PBEsol predicts that the (010) surface of MgRh3In2 (Cmmm) (6.7 Å film) has a D(E) averaged from about 0.2 eV below to about 0.2 eV above EF of 0.611 states/eV per atom. PBEsol+D3(BJ) predicts that monoclinic Cd₂HgSeTe₂ (C2) has a calculated largest Eg near the Fermi energy of 0.444 eV and a calculated HOMO-LUMO energy gap ΔEHL of 0.444 eV. optB88-vdW predicts that gunningite (H₂ZnSO₅) has a calculated largest Eg near the Fermi energy of 4.781 eV and a calculated HOMO-LUMO energy gap ΔEHL of 4.781 eV. PBEsol gives the (001) surface of orthorhombic BaCu₂HfSe₄ (I222) (8.5 Å film) an E_vac − E_CBM of 3.63 eV. PBEsol predicts that the (101) surface of tetragonal BeCu₂I₄ (I-42m) (5.3 Å film) has a γ_surf of 0.14 J/m^2. r2SCAN predicts that tetragonal Rb (I4/mmm) has a calculated electronic band gap of 0.00 eV. In experiments on Rb (Im-3m), the band gap is 0 eV (a metal, no gap). ωB97X gives Cl substituting for Br in RbAgH2Br4 (I222) (1 in 16) a calculated largest Eg near the Fermi energy of 8.643 eV and a calculated HOMO-LUMO energy gap ΔEHL of 8.643 eV. HSE06 predicts that titanium on the vanadium site in cubic VRuRhZn (F-43m) (1 in 8) has an energy of substitution of -1.06 eV. MACE-MPA-0 (machine-learned potential) gives tetragonal Ag₃Cu₄ (I4/mmm) a min. optical phonon freq. at Γ (imag. as negative) of 62.76 cm-1. r2SCAN gives the (11-20) surface of In3GaAs4 (P3m1) (8.4 Å film) an average nearest-neighbor distance ⟨dNN⟩ of 2.549 Å, a geometric slab thickness excluding atomic radii of 7.013 Å and a shortest nearest-neighbor distance of 2.405 Å. r2SCAN predicts that bismuth on the platinum site (site 4 of 4) in a sheet of Pt₄S₃Se₅ (25% Bi) has a lattice constant a of 3.697 Å, a cell parameter along the b axis of 12.95 Å, a geometric thickness (center to center of the outermost atoms) of 2.985 Å, a ⟨d⟩ from the doped site to its 6 NNs of 2.812 Å and an areal strain based on area per atom of 4.373 %. r2SCAN predicts that wurtzite HgTe (P63mc) has a cell volume per atom of 35.6 Å³/atom. When HgTe (F-43m) is measured, the volume is 33.85 Å³/atom (diffraction). HSE06 gives copper on the palladium site in orthorhombic BaPdCl₄ (Pbcn) (1 in 4) a calculated largest Eg near the Fermi energy of 2.667 eV, a calculated HOMO-LUMO energy gap ΔEHL of 2.667 eV, a total spin moment per cell of 1 μ_B and a max. atomic spin moment ms of 0.631 μ_B. HSE06 gives tetragonal InAl₃P₄ (P-4m2) a lattice constant a of 3.943 Å and a c-axis length of 22.34 Å. LDA gives gallium on the magnesium site in orthorhombic KMgTlSiTe₄ (I222) (1 in 4) a calculated largest Eg near the Fermi energy of 0.964 eV and a calculated HOMO-LUMO energy gap ΔEHL of 0.000 eV. PBEsol gives an atomically thin sheet of monoclinic NbPtS₂Se₂ (Pm) (5 layers) (remark: doubtful) a vacuum work function of 5.09 eV. vdW-DF3-opt2 gives a neutral vacant niobium site (site 1 of 2) in hexagonal NbC (P6₃/mmc) (48-atom cell) a D(E) averaged from about 0.4 eV below to about 0.4 eV above EF of 0.347 states/eV per atom. r2SCAN gives a neutral Pt vacancy (site 2 of 5) in WRhPt14 (P4/mmm) (32-atom cell) a D(E) averaged from about 0.4 eV below to about 0.4 eV above EF of 1.164 states/eV per atom. r2SCAN gives the (11-20) surface of rhombohedral Hf₂TiNbN₄ (R3m) (4.7 Å film) a D(E) averaged from about 0.2 eV below to about 0.2 eV above EF of 0.415 states/eV per atom. BLYP gives the (11-20) surface of rhombohedral CsPtF₆ (R-3m) (12.0 Å film) a D(E) averaged from about 0.2 eV below to about 0.2 eV above EF of 1.723 states/eV per atom. PBEsol gives the (101) surface of tetragonal Nb₂VSi₂ (P4/mbm) (12.4 Å film) a D(E) averaged from about 0.2 eV below to about 0.2 eV above EF of 0.681 states/eV per atom. r2SCAN gives palladium on the gold site in rhombohedral Ni₂AuSn₄ (R-3m) (1 in 4) a D(E) averaged from about 0.4 eV below to about 0.4 eV above EF of 0.346 states/eV per atom. PBEsol gives Cs substituting for Ba in scheelite-type BaWO4 (I41/a) (1 in 4) a total spin moment per cell of 1 μ_B and a max. atomic spin moment ms of 0.092 μ_B. HSE06+BSE gives monoclinic LuScTa₂O₈ (P2) (remark: doubtful) a binding energy Eb of the lowest-energy direct exciton of 0.715 eV and an index of refraction at 589 nm (excitons included) of 2.224. HSE06 predicts that the (11-20) surface of CsGeSbBr6 (P312) (7.2 Å film) has a calculated electronic band gap of 3.55 eV. optB88-vdW gives a (010) surface slab of KCNS (about 13 Å thick, with Se for the outermost S) an ionization potential (IP) of 6.03 eV. TM gives the (010) surface of monoclinic Ga₂AlB₂As₅ (Cm) (5.6 Å film) an ionization potential (IP) of 5.20 eV. r2SCAN gives chlorine on the nitrogen site (site 4 of 4) in monoclinic TaNb₆C₃N₄ (Cm) (1 in 12) (remark: doubtful) an energy of substitution of 2.16 eV. HISS+SOC gives the (110) surface of half-Heusler TiIrAs (F-43m) (6.2 Å film) an E_vac − E_CBM of 4.03 eV. PBEsol predicts that tantalum on the niobium site in rhombohedral LiNbO₂ (R3m) (1 in 13) has an energy of substitution of 0.07 eV. PBEsol gives tetragonal Y₄IrAg₃ (P4/mmm) a formation enthalpy of -0.46 eV atom⁻¹. SevenNet-0 (machine-learned potential) gives tetragonal Ca₈SnPbO₁₀ (P4) a cell volume per atom of 14.9 Å³/atom.